First-principles data

* orthorhombic LaAuO3 (lanthanum gold oxide) (space group Pbcm): DFT (r2SCAN) magnetic moment per atom 0.00 μB/atom
* Ti2MoSi2N6 (space group P63/mmc): DFT (r2SCAN) ρ_calc 4.91 g cm⁻³, decomposition energy (negative if stable) 178 meV atom⁻¹, atomization energy per atom 6.05 eV atom⁻¹, DOS at E_F 0.29 per eV per atom
* tetragonal RbPrSe4 (rubidium praseodymium selenide) (space group P4/nbm): r2SCAN+rVV10 position of the strongest Raman peak 258 cm⁻¹, absolute Raman efficiency of the dominant line at wavenumbers greater than 50 cm⁻¹ 7147.8 10⁻⁹ per cm and steradian, total Raman efficiency S_tot for shifts above 50 cm⁻¹ without LO lines 10542.4 10⁻⁹ per cm and steradian, integrated intensity of the strongest Raman mode normalized to the total spectral area 68 %, highest zone-centre vibrational wavenumber excluding the longitudinal-optical (LO) shift 267 cm⁻¹
* orthorhombic NaWO2F5 (space group Fmm2): r2SCAN+U+rVV10 theoretical minimum direct band gap 3.04 eV
* tetragonal In4Se5 (indium selenide) (space group I4/m): DFT (r2SCAN) ρ_calc 6.20 g cm⁻³, decomposition energy (negative if stable) 78 meV atom⁻¹, atomization energy per atom 3.08 eV atom⁻¹, DOS at E_F 0.20 per eV per atom
* rhombohedral V6Ti4RbCsO24 (space group R-3), temperature: 300: r2SCAN+U lattice thermal conductivity along the most conductive direction at room temperature (BTE, r2SCAN+U) 1.49 W/(m K), average lattice thermal conductivity of the isotopically pure crystal at room temperature (BTE, r2SCAN+U) 1.44 W/(m K), relative weight of four-phonon processes in the scattering of heat-conducting phonons at room temperature (r2SCAN+U Boltzmann transport) 22.5 %, Λ_50 (r2SCAN+U phonon BTE, 300 K) 1.4 nm, κ_ph,a (300 K, r2SCAN+U BTE) 1.41 W/(m K), r2SCAN+U phonon thermal conductivity in the b direction at room temperature from the Boltzmann transport equation 1.41 W/(m K)
* tetragonal Ru2HfSc2Y2Ba2As2O8 (space group I4/mmm): DFT (LDA) magnetic moment per atom 0.00 μB/atom
* tetragonal intermetallic Li3Nb7Pd2 (space group P4/mmm): DFT-PBEsol ω_ln 14.7 meV, defect-free London length λ_L 56 nm, superconducting coherence length in the clean limit 107 nm, relative spread of the superconducting gap Δ_k across the Fermi surface 67 %, electron–phonon coupling constant times mean square phonon energy 226 meV²
* orthorhombic IrP2 (iridium phosphide) (space group Fdd2): DFT (r2SCAN) magnetic moment per atom 0.00 μB/atom
* orthorhombic Li2B (lithium boride) (space group Cmcm), (021) facet: r2SCAN+rVV10 γ_surf 0.44 J m⁻²
* Ca2(O2)F2 (space group P-3m1): r2SCAN+rVV10 atomic volume 13.5 Å3/atom
* monoclinic Cs2WO4 (cesium tungsten oxide) (space group C2/m): DD-RSH-CAM with spin-orbit coupling theoretical DD-RSH-CAM direct–fundamental gap difference E_g,dir − E_g 0.05 eV
* Na6MgBr8 (space group Fm-3m): DFT (r2SCAN) high-frequency dielectric constant ε_∞ (r2SCAN) 2.71
* trigonal MgZn4O5 (magnesium zinc oxide) (space group P3m1): hybrid DFT (HSE06) theoretical electronic band gap 2.72 eV; vs experiment: Mg0.2Zn0.8O (wurtzite, P63mc): band gap = 3.58 eV (film, 300 K, UV-Vis transmittance and reflectance)
* tetragonal intermetallic YPd2Au (space group P4/mmm): r2SCAN+rVV10 elastic shear modulus 54 GPa, Young's modulus of elasticity 144 GPa
* (0001)-oriented trigonal WB2S4 surface (space group P-3m1): r2SCAN+rVV10 valence band maximum below the vacuum level 5.42 eV